Calculated properties

PET-OMAD-S (machine-learned potential) gives InBN2 (P-4m2, tetragonal) a mean atomic volume of 9.9 Å3/atom.
LDA gives MoHfN (P3m1, trigonal) a mean atomic volume of 13.2 Å3/atom.
PET-MAD-S 1.6+D3(BJ) (machine-learned potential) gives zinc-blende InP (F-43m) a mean atomic volume of 25.4 Å3/atom. When InP (F-43m) is measured, the volume is 25.41 Å³/atom (diffraction).
PET-OMat-S (machine-learned potential) gives NbMo2CN2 (P3m1, trigonal) a mean atomic volume of 10.6 Å3/atom.
GGA-PBEsol predicts that fluorite-type TiH2 has a mean atomic volume of 7.0 Å3/atom. When it is measured, the volume is 7.25 Å³/atom (diffraction).
rev-vdW-DF2 predicts that Nowotny–Juza ZnLiP (-1.5% uniaxial strain along [001]) has a mean atomic volume of 15.7 Å3/atom. Experimentally, unstrained ZnLiP (F-43m) has a volume of 16.08 Å³/atom (diffraction).
GFN1-xTB (tight binding) predicts that fcc Ti (at 4 GPa) has a mean atomic volume of 17.9 Å3/atom. In experiments on Ti (P63/mmc) at ambient pressure, the volume is 17.64 Å³/atom (diffraction).
SCAN gives ScC2 (P6/mmm, hexagonal) a mean atomic volume of 8.4 Å3/atom.
MACE-MPA-0 (machine-learned potential) gives Ga2AlP2As (P3m1) a mean atomic volume of 21.7 Å3/atom.
r²SCAN predicts that In3Ag2 (P-3m1, trigonal) has a mean atomic volume of 22.9 Å3/atom.
r²SCAN predicts that fluorite-type LuH2 has a mean atomic volume of 10.4 Å3/atom. Experiment gives it a volume of 10.62 Å³/atom (diffraction).
LDA gives InGaN2 (R3m) (+1.2% uniaxial strain along [0001]) a mean atomic volume of 13.3 Å3/atom.